* LiNbO₂ (No. 194), under biaxial strain of +2% in the (112̄0) plane: PBEsol calculated energy band gap 1.47 eV
* Sn₃SSe₂ (No. 164): PBEsol unit cell dimension a 4.154 Å, lattice constant c 10.16 Å, calculated density 5.972 g/cm^3, ⟨dNN⟩ 2.923 Å, distance from selenium to the closest atom in its first coordination shell 2.963 Å, maximum first-shell bond length around selenium 2.965 Å
* NbGe₂ (No. 139), starting from the Immm structure: PET-OMAD-S (machine-learned potential) atomic volume 16.0 Å3/atom
* Te₈S (No. 5): TASK calculated energy band gap 0.54 eV
* Ba2AlTaO6 (P4/mmm): PBEsol (remark: doubtful) static dielectric constant ε0 37.3
* ordered InP₀.₅As₀.₅ (No. 115), +4.5% shear, axes [001] and [100]: PBEsol E(ε) − E(0) 6.383 meV atom⁻¹, τ 1.706 GPa
* RbCuMgF4 (P4/mmm): PBEsol atomic volume 16.1 Å3/atom
* CuInTe₂ (No. 12): PBE calculated density 7.088 g/cm^3, ⟨dNN⟩ 2.870 Å, unit cell dimension a 7.195 Å, lattice parameter b 4.143 Å, lattice constant c 7.226 Å, β angle of the conventional unit cell 109.4 ° [observed: CuInTe2 (chalcopyrite, I-42d): density = 6.1 g/cm³]
* ordered W₀.₅Mo₀.₅ (No. 65), under biaxial strain of -3.6% in the (001) plane: LAK atomic volume 15.6 Å3/atom
* SrCa6Cd (P4/mmm): PBE (remark: doubtful: the k-mesh, or the interpolation on it, may be too coarse) DOS within ~0.2 eV of EF 0.994 states/eV per atom
* InGaN2 (P3m1), +1.5% uniaxial strain along [1-100]: PBEsol (remark: doubtful: the gap is so narrow that the bands may be inverted) me* 0.05 m_0
* GeSi₂N₄ (No. 6), under biaxial strain of +0.5% in the (100) plane: GFN1-xTB (tight binding) atomic volume 11.9 Å3/atom
* ordered TlI₀.₅Br₀.₅ (No. 123): LDA calculated energy band gap 1.09 eV
* ordered Al₀.₅Ga₀.₅N (No. 156): PBEsol calculated energy band gap 2.84 eV
* PbSe (No. 225), fixed PbS cell: PET-OMAD-S (machine-learned potential) vL (polycrystal) 3.468 km/s, speed of sound (shear waves, polycrystal) 1.659 km/s, θD from elastic constants 188.1 K [observed: unstrained PbSe (NaCl type, Fm-3m): longitudinal speed of sound = 3220 m/s, transverse speed of sound = 1760 m/s; unstrained PbSe (cubic, Fm-3m): Debye temperature = 138 K (single crystal)]
* InGaAlP₃ (No. 156): PET-MAD-S 1.6+D3(BJ) (machine-learned potential) enthalpy of formation -0.50 eV atom⁻¹
* ordered Sr₀.₅Ca₀.₅HfO₃ (No. 123): PBEsol me* 0.47 m_0
* AlPS4 (I222), +2.4% biaxial strain in the (001) plane, other dimensions held: GLLB-SC calculated minimum direct energy gap 4.674 eV
* B2NAs (P-6m2): HSE06@PBE calculated minimum direct energy gap 0.783 eV
* filled skutterudite LaRu₄P₁₂: PBEsol atomic volume 15.3 Å3/atom
* TaSnSe₃Te (No. 156): r²SCAN+rVV10 (remark: doubtful: it includes the strain energy of another functional's geometry) enthalpy of formation -0.41 eV atom⁻¹
* tetragonal GeO₂, under biaxial strain of +1% in the (001) plane: PBEsol+D3(BJ) atomic volume 9.5 Å3/atom [observed: unstrained GeO2 (P42/mnm): volume = 9.20 Å³/atom (diffraction)]
* ordered Hg₀.₅Cd₀.₅S₀.₇₅Se₀.₂₅ (No. 156): LDA lowest optical phonon frequency at Γ (imaginary shown as negative) 21.95 cm^-1
* Mn₆NaZnN₂ (No. 123): PBE calculated energy band gap 0.00 eV
* Au3Cu (Pm-3m), +0.5% biaxial strain in the (001) plane: PBE calculated density 16.38 g/cm^3, ⟨dNN⟩ 2.857 Å, distance from copper to the closest atom in its first coordination shell 2.857 Å, maximum first-shell bond length around copper 2.875 Å, out-of-plane strain normal to (001) -0.722 %
* AlN, under biaxial strain of +0.8% in the (112̄0) plane: GW (G0W0@PBE) calculated energy band gap 5.70 eV [observed: unstrained AlN (adamantine, P63mc): band gap = 6.2 eV (300 K)]
* BaTiTe3 (P63/mmc): PBE atomic volume 32.6 Å3/atom
* ordered Ga₀.₇₅Al₀.₂₅N (No. 166), under biaxial strain of +0.75% in the (0001) plane: GFN1-xTB (tight binding) E(ε) − E(0) 0.855 meV atom⁻¹, average in-plane stress (σxx + σyy)/2 (tensile > 0) 1.653 GPa
* ordered In₀.₅Ga₀.₅YN₂ (No. 111): PBEsol harmonic average of the effective mass of holes over crystal directions 1.678 m_0
* Bi2Os2O7 (Fd-3m), -0.75% biaxial strain in the (001) plane: PBEsol atomic volume 12.5 Å3/atom
* InGaSe2 (R3m), at 2 GPa: PBEsol+D3(BJ) calculated energy band gap 0.35 eV
* ScIn₂AlO₆ (No. 8), under biaxial strain of -1% in the (010) plane: SevenNet-0+D3(BJ) (machine-learned potential) E(ε) − E(0) 2.006 meV atom⁻¹, average in-plane stress (σxx + σyy)/2 (tensile > 0) -2.709 GPa